AgP2BiS6 (space group P-1), Se substituting for S (site 2 of 6), 1 in 24 by HISS => theoretical largest energy gap near the Fermi level 2.433 eV, theoretical energy gap between occupied and unoccupied states 2.433 eV [expt.: undoped AgP2BiS6 (P-1): band gap = 1.7 eV (powder, 295 K, diffuse reflectance)]
monoclinic Br5 Li2 Mn1 (space group Cm, no. 8) by hybrid DFT (HSE06) => theoretical largest energy gap near the Fermi level 2.068 eV, theoretical energy gap between occupied and unoccupied states 1.644 eV, maximum site-projected spin moment 4.009 μ_B
monoclinic Hf4 O4 Ti3 Zr1 (space group Cm, no. 8) by DFT-PBEsol => volume per atom 14.0 Å³ per atom
trigonal Cu2 La1 Si2 Y1 (11-20) surface (space group P-3m1, no. 164), film thickness 6.2 Å by DFT (r2SCAN) (remark: doubtful: the cells may differ in a second way, such as a distortion that only some of them made, so their differences needn't come from the stated change) => work function Φ 3.81 eV
KScRu2O6 (space group Imm2) by PBEsol+DMFT => largest screened d-shell local moment in the paramagnetic phase 1.210 μ_B, largest instantaneous d-shell moment m_inst 1.881 μ_B, quasi-particle mass in units of the bare band mass 2.479
monoclinic Mo3 S2 Se3 Te1 (space group Cm, no. 8), sheet, 2 monolayers by r²SCAN+D3(BJ) => nearest-neighbor distance averaged over all atoms 2.479 angstrom, thickness between the outermost atoms 10.20 angstrom, mean spacing of neighbouring layers 6.581 angstrom
monoclinic In5 Pt1 (100) surface (space group P21/m, no. 11), film thickness 12.5 Å by DFT (r2SCAN) => nearest-neighbor distance averaged over all atoms 2.806 angstrom, film thickness measured between the outermost atomic centers 12.01 angstrom, smallest interatomic separation 2.671 angstrom
triclinic Ba2 O18 Ru7 (space group P-1, no. 2) by DFT (r2SCAN) (remark: doubtful) => formation energy -1.51 eV atom⁻¹
tetragonal As1 Ba4 (space group I4/m, no. 87), Eu_{Ba} defect, 1 of 20 replaced by DFT-PBEsol => energy of substitution 0.12 eV
monoclinic Au1 K1 Rb1 Sb1 (space group P21/m, no. 11), neutral Au_{K} defect, 32-atom simulation cell, with respect to the elemental phases by r²SCAN+D4 => E_f 1.01 eV
cubic Al7 Ti1 (space group Fm-3m, no. 225), neutral O_{i} defect, supercell size: 32 atoms by DFT-PBEsol => electronic DOS in a window of about ±0.4 eV centered on the Fermi energy 0.549 states/eV per atom
monoclinic Al3 As2 Ga1 N2 (space group Pm, no. 6), Zn_{Al} defect (site 1 of 3), 1 of 12 replaced by DFT (r2SCAN) => a-axis length 5.782 angstrom, b 3.506 angstrom, cell length c 6.241 angstrom, average distance from the impurity site to the 2 nearest atoms 2.176 angstrom, per-atom volume change ΔV/V0 0.120 %
trigonal Ag1 Co2 Cu1 (space group P3m1, no. 156), Mg_{Cu} defect (next to 3 Ag and 9 Cu), 16.7% Mg substitution by DFT-PBEsol => a-axis length 2.616 angstrom, cell length c 25.44 angstrom, average distance from the impurity site to the 12 nearest atoms 2.703 angstrom, per-atom volume change ΔV/V0 1.980 %
CuAl2-type FeGe2, Bi_{Ge} defect, 1 of 16 replaced by DFT (r2SCAN) => a-axis length 6.020 angstrom, cell length c 4.970 angstrom, average distance from the impurity site to the 15 nearest atoms 3.023 angstrom, per-atom volume change ΔV/V0 4.594 %
TaW2CN2 (space group P3m1), neutral N vacancy (next to 3 Ta and 3 W), 24-atom cell, from the pure elements by WC (remark: doubtful: it includes the strain energy of another functional's geometry) => E_f 3.42 eV
monoclinic Cu4 In1 (space group C2/c, no. 15), Sn_{In} defect, 1 of 6 replaced by hybrid DFT (HSE06) (remark: doubtful: it includes the strain energy of another functional's geometry) => energy of substitution 0.02 eV
rhombohedral Ca2 Pd3 Si1 (space group R-3m, no. 166), Ge_{Si} defect, 25% Ge substitution by hybrid DFT (HSE06) => electronic DOS in a window of about ±0.4 eV centered on the Fermi energy 0.241 states/eV per atom
triclinic Cd8 S4 Se1 Te3 (space group P1, no. 1), neutral V_{S} defect (site 1 of 4), supercell size: 32 atoms by MGGAC => theoretical largest energy gap near the Fermi level 1.316 eV, theoretical energy gap between occupied and unoccupied states 1.316 eV
Y2RhAl4Ge2 (space group I4/mmm), (100) surface, 6.2 Å film by WC => electronic DOS in a window of about ±0.2 eV centered on the Fermi energy 0.492 states/eV per atom
triclinic Ni1 O10 Se2 V2 (space group P-1, no. 2), neutral Vac_{O} defect (site 5 of 5), 30-atom simulation cell, with respect to the elemental phases by r²SCAN+rVV10 => E_f 3.62 eV
cubic Br6 Cs2 Ta1 (space group Fm-3m, no. 225), neutral V_{Cs} defect, 36-atom simulation cell, with respect to the elemental phases by r²SCAN+SOC => E_f 2.73 eV
rhombohedral Pt1 U1 (11-20) surface (space group R-3m, no. 166), film thickness 8.5 Å by hybrid DFT (HSE06) (remark: doubtful: it includes the strain energy of another functional's geometry) => surface energy per unit area 1.12 J/m^2
tetragonal Ac1 N4 P1 Zn2 (space group I-42m, no. 121), neutral V_{P} defect, supercell size: 32 atoms by DFT (r2SCAN) => avg. 1NN radial relaxation around the defect (+ outward, − inward) 0.328 angstrom, largest displacement of a host atom 0.348 angstrom
rhombohedral Cu6 Hf1 Zr1 (11-20) surface (space group R-3, no. 148), film thickness 7.4 Å by r²SCAN+D3(BJ)-ATM => electronic DOS in a window of about ±0.2 eV centered on the Fermi energy 0.477 states/eV per atom